{"compound": "Zn4SSeTe2", "space_group": "I-42m", "method": "vdW-DF3-opt1", "volume per atom [Å³/atom]": 24.4}
{"compound": "brookite TiO2", "space_group": "Pbca", "system": "-0.8% uniaxial strain parallel to [001]", "experimental value": "unstrained TiO2 (Pbca): volume 10.72 Å³/atom (diffraction)", "method": "DFT (PBEsol)", "volume per atom [Å³/atom]": 10.6}
{"compound": "CaLaPd6Au4 intermetallic", "space_group": "Immm", "method": "MACE-MPA-0 (machine-learned potential)", "volume per atom [Å³/atom]": 19.8}
{"compound": "Al3PAsSb", "space_group": "C222", "method": "r2SCAN meta-GGA", "volume per atom [Å³/atom]": 24.1}
{"compound": "Sr3GaO", "space_group": "Pm-3m", "method": "SevenNet-l3i5 (machine-learned potential)", "volume per atom [Å³/atom]": 27.6}
{"compound": "Mg4AsSe2Cl", "space_group": "I4/mmm", "method": "PET-OMAD-S (machine-learned potential)", "volume per atom [Å³/atom]": 20.3}
{"compound": "calcium lanthanum bismuth oxide (Ca2LaBiO6)", "space_group": "C2/m", "method": "AM05", "volume per atom [Å³/atom]": 15.1}
{"compound": "α-Mg2C3", "method": "PET-OMat-S (machine-learned potential)", "volume per atom [Å³/atom]": 12.9}
{"compound": "ordered Mg0.75Hg0.25Te", "space_group": "P-43m", "method": "r²SCAN+D3(BJ)", "volume per atom [Å³/atom]": 33.5}
{"compound": "ordered Si0.5Ge0.5", "space_group": "Pmma", "system": "(010)-plane biaxial strain: +3%", "method": "GFN1-xTB (tight binding)", "volume per atom [Å³/atom]": 24.1}
{"compound": "scandium nitride (Sc2N)", "space_group": "P63mc", "system": "(11-20)-plane biaxial strain: +1.2%", "method": "OFR2", "volume per atom [Å³/atom]": 16.1}
{"compound": "BaGaAl intermetallic", "space_group": "P4/nmm", "method": "HSE06 hybrid DFT", "volume per atom [Å³/atom]": 28.1}
{"compound": "copper arsenide (Cu3As)", "space_group": "P6322", "experimental value": "Cu3As (P-3c1): volume 13.48 Å³/atom (diffraction)", "method": "DFT-LDA", "volume per atom [Å³/atom]": 14.2}
{"compound": "BeTe", "space_group": "F-43m", "method": "MS1", "volume per atom [Å³/atom]": 22.5}
{"compound": "ZrPtGa2 intermetallic", "space_group": "Cmcm", "method": "MACE-MPA-0 (machine-learned potential)", "volume per atom [Å³/atom]": 17.1}
{"compound": "barium platinum arsenide (BaPtAs2)", "space_group": "P2/m", "method": "MACE-MPA-0 (machine-learned potential)", "volume per atom [Å³/atom]": 26.3}
{"compound": "ordered In0.2Ga0.8Sb", "space_group": "Imm2", "method": "DFT (PBEsol)", "volume per atom [Å³/atom]": 29.7}
{"compound": "GaAl2As2P", "space_group": "I-4m2", "method": "PET-MAD-S 1.6 (machine-learned potential)", "volume per atom [Å³/atom]": 22.1}
{"compound": "PbSe2", "space_group": "P42/mnm", "method": "PET-OMat-S (machine-learned potential)", "volume per atom [Å³/atom]": 32.2}
{"compound": "strontium oxide (SrO2)", "space_group": "Cmcm", "system": "+1.5% uniaxial strain parallel to [001]", "experimental value": "unstrained SrO2 (I4/mmm): volume 13.76 Å³/atom (diffraction)", "method": "r2SCAN meta-GGA", "volume per atom [Å³/atom]": 17.5}
{"compound": "Ba2Zn3Ag intermetallic", "space_group": "R-3m", "method": "DFT (PBEsol)", "volume per atom [Å³/atom]": 24.0}
{"compound": "IrCu intermetallic", "space_group": "P4/nmm", "method": "LAK", "volume per atom [Å³/atom]": 13.5}
{"compound": "ordered Ge0.5Si2.5C", "space_group": "Amm2", "system": "under 4.5 GPa", "method": "DFT (PBEsol)", "volume per atom [Å³/atom]": 14.5}
{"compound": "strontium molybdenum fluoride (SrMoF6)", "space_group": "P312", "method": "PET-OMat-S (machine-learned potential)", "volume per atom [Å³/atom]": 17.9}